First-principles data

1. HfTa2Nb2N5 in I4mm, +0.75% biaxial strain in the (001) plane: r2SCAN (remark: doubtful) density of states within about 0.2 eV of the Fermi level 0.348 states/eV per atom
2. SrNi2Ge2 in #139, at 9 GPa: SevenNet-0 (machine-learned potential) volume 16.4 Å³/atom
3. LiOsO3 in #167, +3% biaxial strain in the (0001) plane: r2SCAN calculated band gap 0.00 eV
4. Li2AuGe in #216: PBE density of states within about 0.2 eV of the Fermi level 0.255 states/eV per atom, mean Fermi velocity 9.767 10⁵ m/s
5. Zn2SSe in #31, +1.6% biaxial strain in the (010) plane, other dimensions held: vdW-DF-cx energy relative to the unstrained cell 4.729 meV/atom, mean in-plane stress, positive in tension 2.187 GPa
6. 1T-HfSe2, -1.6% biaxial strain in the (0001) plane: optB88-vdW energy relative to the unstrained cell 6.192 meV/atom, mean in-plane stress, positive in tension -2.515 GPa
7. HfNbCN in R3m, -1.5% uniaxial strain along [1-100]: r2SCAN volume 11.4 Å³/atom
8. paraelectric LiNbO3, at 3 GPa: PBEsol change in volume -1.869 %
9. SnSi3C4 in P-43m: PBE hole mass (harmonic mean over directions) 0.601 m_e
10. Ga5P4Sb in #82: mBJ calculated smallest direct gap 2.430 eV
11. BaGa2H2 in #164, +3% uniaxial strain along [0001]: PET-MAD-S 1.6 (machine-learned potential) volume 17.8 Å³/atom; vs observed: unstrained BaGa2H2 (P-3m1): volume = 17.40 Å³/atom (diffraction)
12. Sn3Al in P4/mmm: PET-OMAD-S (machine-learned potential) volume 23.9 Å³/atom
13. HfC in #194: WC (remark: doubtful: it includes the strain energy of another functional's geometry) energy relative to the P63mc (form 1) structure -288.4 meV/atom
14. TiNbAlC in #187: PET-OMAD-S (machine-learned potential) (remark: without LO-TO splitting) top optical phonon 659 cm-1
15. Sn in #194: PBEsol volume 34.8 Å³/atom; vs observed: Sn (I41/amd): volume = 27.05 Å³/atom (diffraction)
16. BiSbSeTe2, atomically thin sheet: LDA (remark: doubtful) ionization energy 5.32 eV
17. YSc4N5 in #166, +1.6% biaxial strain in the (10-10) plane: PET-MAD-S 1.6 (machine-learned potential) energy relative to the unstrained cell 7.950 meV/atom, mean in-plane stress, positive in tension 6.460 GPa
18. GaTe in #194, on the lattice of GaSe: PBE+D3(BJ) bulk modulus 71 GPa; vs observed: GaTe (C2/m): bulk modulus = 30 GPa (lattice constants under pressure)
19. W3Mo5N8 in #187, at 8 GPa: r2SCAN density of states within about 0.4 eV of the Fermi level 0.351 states/eV per atom
20. L21 Co2MnGa: PBE volume 11.8 Å³/atom
21. rutile TiO2 in P42/mnm, +3% uniaxial strain along [110]: PBEsol volume 10.6 Å³/atom; vs observed: unstrained TiO2 (P42/mnm): volume = 10.38 Å³/atom (diffraction)
22. Bi2RuScO6 in P4/mmm: PBEsol density 8.715 g/cm³, mean distance to the nearest neighbour 2.123 Å, lattice constant a 5.641 Å, lattice constant c 3.952 Å, mean distance from the Sc site to its 6 nearest neighbours 2.026 Å
23. Hg3SeTe2 in #20: LDA (remark: doubtful: it includes the strain energy of another functional's geometry) energy relative to the I-4m2 order -2.530 meV/atom
24. LiRuIn2 in Fm-3m: PBE elastic constant C44 68.96 GPa, Poisson's ratio (Hill average) 0.311, longitudinal speed of sound in a polycrystal 4.325 km/s, transverse speed of sound in a polycrystal 2.263 km/s, elastic Debye temperature 291.2 K